DFT results

At the DFT-r2SCAN level, Zr3Ta2Ga3 (P63/mcm) shows an unsigned quadrupole coupling constant (QCC) of Ta of 1088 MHz, a maximum tantalum nuclear quadrupole resonance (NQR) frequency of 233 MHz, an EFG Vzz (Ga) of 4.91 ×10²¹ V/m², an EFG asymmetry parameter η at the Ga site of 0.30, an unsigned quadrupole coupling constant (QCC) of Ga of 20.3 MHz and a maximum gallium nuclear quadrupole resonance (NQR) frequency of 10.3 MHz. According to DFT-r2SCAN, Ta10Ga6B (P-31m) has a calculated energy gap of 0.00 eV. According to DFT-r2SCAN, Ce2CoGa9Ge2 (P4/nmm) has an average Ce Bader charge of 1.37 e, an average Co Bader charge of -0.54 e, an average Ga Bader charge of -0.06 e and an average Ge Bader charge of -0.81 e. According to DFT-r2SCAN, La5Pd5Cu2 (C2/m) has a L* of 74, an a* of 4, a b* coordinate in CIELAB colour space of 5 and a C* value in CIELAB color space of 7. According to DFT-r2SCAN, SrMgSn (P4/nmm) has a G-modulus of 28.3 GPa, a Young's modulus of 68.3 GPa, a Poisson's ratio (μ) of 0.21, a calculated density of 4.22 g/cm^3, a bulk modulus of elasticity of 38.7 GPa and an elastic anisotropy index Aᵁ of 0.15. At the DFT-r2SCAN level, Ba2Sr5B4S13 (C2/c) shows a hydrostatic pressure coefficient of the energy gap of -54.9 meV/GPa, a calculated slope of Eg versus the natural logarithm of volume of 2.09 eV, a calculated aV (lowest direct gap) of 1.97 eV and a bulk modulus of elasticity of 38.1 GPa. At the DFT-r2SCAN level, SrRhPdAs2 (I-4m2) shows an EFG Vzz (As) of 12.7 ×10²¹ V/m², an EFG asymmetry parameter η at the As site of 0.16, an unsigned quadrupole coupling constant (QCC) of As of 95.4 MHz and a maximum arsenic nuclear quadrupole resonance (NQR) frequency of 47.9 MHz. At the DFT-r2SCAN level, K3Mo2O7Br (P63/mmc) shows an EFG Vzz (Mo) of -0.069 ×10²¹ V/m², an EFG asymmetry parameter η at the Mo site of 0.00, an unsigned quadrupole coupling constant (QCC) of Mo of 0.037 MHz, a maximum molybdenum nuclear quadrupole resonance (NQR) frequency of 0.011 MHz, an EFG Vzz (Br) of 0.65 ×10²¹ V/m² and an EFG asymmetry parameter η at the Br site of 0.00. According to DFT-r2SCAN, La2Ag3Sn2 (C2/m) has an EFG Vzz (La) of 2.45 ×10²¹ V/m², an EFG asymmetry parameter η at the La site of 0.29, an unsigned quadrupole coupling constant (QCC) of La of 12.2 MHz, a maximum lanthanum nuclear quadrupole resonance (NQR) frequency of 2.60 MHz, an EFG Vzz (Sn) of -16.0 ×10²¹ V/m² and an EFG asymmetry parameter η at the Sn site of 0.72. At the DFT-HSE06 level, orthorhombic BaSi2 (Pnma) shows a calculated min. direct gap of 1.40 eV and a calculated electronic band gap Eg with SOC included of 1.28 eV. Experimentally, it has a band gap of 1.3 eV (orthorhombic BaSi2 type, 300 K, indirect). Experimentally, BaSi2 (Pnma) has a smallest direct gap of 1.39 eV (film, 500 nm, 295 K, direct absorption edge from photocurrent spectrum). At the DFT-r2SCAN level, Gd2NF3 (C2/m) shows a magnetic moment per atom of 0.00 μB/atom. According to r2SCAN+rVV10, SiBiP (Pc) has a silicon 3p occupation number per atom of 2.5, a bismuth 6s occupation number per atom of 1.9, a centroid of the occupied Bi 6s PDOS (EF = 0) of -10.84 eV, a bismuth 6p occupation number per atom of 3.0, a centroid of the occupied Bi 6p PDOS (EF = 0) of -2.72 eV and a phosphorus 3p occupation number per atom of 3.6.